Computed values

Crystal  Symmetry  System  measured  Theory  Remark  Result
ScCuSTe  Pmm2  Pb substituting for Sc, 1 in 8  -  r2SCAN meta-GGA  -  lattice parameter a 4.056 Å; lattice constant b 4.909 Å; lattice parameter c 4.535 Å; average distance from the dopant site to its 2 nearest neighbors 2.689 Å; ΔV/V (per-atom volumes) 3.873 %
InAlGa2PAs3  Pm  -  -  r2SCAN meta-GGA  -  maximum zone-centre vibrational frequency of the computational cell 405.4 cm-1; ΔE_mix vs. Pm InGa3PAs3 and Pm InAl3PAs3 -3.209 meV per atom
Si2CGe  P3m1  (11-20) surface, 6.8 Å film  -  DFT-LDA  doubtful: the gap is so narrow that the bands may be crossed or inverted  calculated band gap 0.08 eV
Mo2W3  Fmmm  (010)-oriented surface, 4.5-Å-thick slab  -  PET-OMat-S (machine-learned potential)  -  γ_surf 2.88 J/m2
Al3GaInAs5  Cm  -  -  DFT (PBEsol)  -  electron effective mass m* 0.07 m_e
Ge5Si3  P3m1  substitutional antimony on the germanium site (site 4 of 10), 10% Sb-doped  -  DFT (PBE)  -  calculated E_LUMO − E_HOMO 0.000 eV
GaIn2YN4  Cm  neutral vacant gallium site, supercell of 32 atoms  -  r2SCAN meta-GGA  -  largest local magnetic moment (spin contribution) 0.588 Bohr magnetons
Al2TeSe  R3m  neutral vacant aluminum site (next to 1 Al and 3 Te), relative to the pure elements, supercell of 28 atoms  -  DFT-LDA  doubtful: it includes the strain energy of another functional's geometry  ΔEf 1.93 eV
monazite-type strontium chromate  -  -  -  DFT (PBEsol)  -  calculated lowest direct band-gap energy E_dir 2.769 eV
Mn2BaSb2  I4/mmm  -  -  DFT-LDA  not the ground state  net magnetization 1.30 Bohr magnetons per atom
SnSSe  P21/m  2D sheet, 3-layer  SnSSe (alloy, P-3m1): band gap = 1.59 eV (nanostructure, diffuse reflectance)  PBE+D3(BJ)  -  calculated band gap 0.75 eV
HfSe2 (hafnium diselenide)  -  substitutional phosphorus on the selenium site in a sheet, 3.12% P-doped  -  DFT (PBEsol)  -  thickness d from the bottommost to the topmost atom 3.381 Å; average distance from the dopant site to its 3 nearest neighbors 2.489 Å; per-atom area change ΔA/A0 0.825 %
Zn3SSe2  P63mc  -  -  Stillinger-Weber (force field)  -  atomic volume 21.9 Å^3/atom
rock-salt PbTe  Fm-3m  Bi substituting for Pb, 1 in 16  -  r2SCAN meta-GGA  -  lattice parameter a 6.532 Å; average distance from the dopant site to its 6 nearest neighbors 3.217 Å; ΔV/V (per-atom volumes) -0.241 %
MoNbTe4  P-6m2  neutral vacant tellurium site (next to 3 Nb), relative to the pure elements, supercell of 24 atoms  -  rev-vdW-DF2  -  ΔEf 1.95 eV
MoGeSi  I4mm  -  -  PET-OMat-S (machine-learned potential)  -  incompressibility 175 GPa
SnCN2H5Br3  Amm2  -  -  PBEsol+D3  -  calculated band gap 0.61 eV
Zr2HfN3  P-3m1  neutral vacant nitrogen site (next to 3 Hf and 3 Zr), relative to the pure elements, supercell of 24 atoms  -  PET-OMat-S (machine-learned potential)  -  ΔEf 3.46 eV
Sc6Al3GaN10  Amm2  -  -  PET-OMAD-S (machine-learned potential)  -  polycrystalline transverse sound velocity 5.974 km/s; θD^el 903.0 K
MoNbCN  P3m1  -  -  DFT (PBE)  -  E_form -0.53 eV per atom
eta-Sn4Au  Ccce  (001)-oriented surface, 9.8-Å-thick slab  -  DFT (PBEsol)  -  γ_surf 0.59 J/m2
CuSnO2  P4mm  sheet, 2 layers  -  rev-vdW-DF2  doubtful  cleavage energy Ecl 0.28 J/m2
ZnMgO2  P3m1  substitutional manganese on the zinc site (site 3 of 3), 16.7% Mn-doped  -  r2SCAN meta-GGA  -  total spin moment ms of the cell 4.969 Bohr magnetons; largest local magnetic moment (spin contribution) 3.948 Bohr magnetons
zinc-blende indium phosphide  -  neutral vacant phosphorus site, supercell of 32 atoms  -  DFT (PBE)  doubtful  total spin moment ms of the cell 0.500 Bohr magnetons; largest local magnetic moment (spin contribution) 0.021 Bohr magnetons
MoWSe4  P-6m2  substitutional chromium on the molybdenum site, (0001)-oriented, in-plane biaxial strain of -1.2%, 1 of 4 sites doped  -  PET-OMat-S+D3(BJ) (machine-learned potential)  -  substitutional energy 0.60 eV
GaIn2AsSb2  Imm2  (010)-oriented surface, 13.5-Å-thick slab  -  revPBE+D3  doubtful: it includes the strain energy of another functional's geometry  γ_surf 0.59 J/m2
D022 NbPd3  I4/mmm  -  -  DFT (PBEsol)  doubtful: it includes the strain energy of another functional's geometry  E_form -0.44 eV per atom
karrooite (magnesium dititanate)  Cmcm  (001)-oriented surface, 10.0-Å-thick slab  -  LDA+U  doubtful: it includes the strain energy of another functional's geometry  γ_surf 1.73 J/m2
Hf6O  P-31c  substitutional phosphorus on the oxygen site, 1 out of 6  -  r2SCAN meta-GGA  doubtful  substitutional energy 4.08 eV
HfTiN2  P4/mmm  -  -  DFT-LDA  doubtful: it includes the strain energy of another functional's geometry  E_form -2.38 eV per atom
quartz (silica)  P3121  (0001)-oriented surface, 7.4-Å-thick slab  SiO2 (phase not stated): electron affinity = 0.9 eV  DFT (PBEsol)  -  EA 4.92 eV
Ga2In2AsSb3  P1  neutral vacant gallium site (next to 4 Sb), supercell of 32 atoms  -  DFT (PBEsol)  -  calculated E_LUMO − E_HOMO 0.000 eV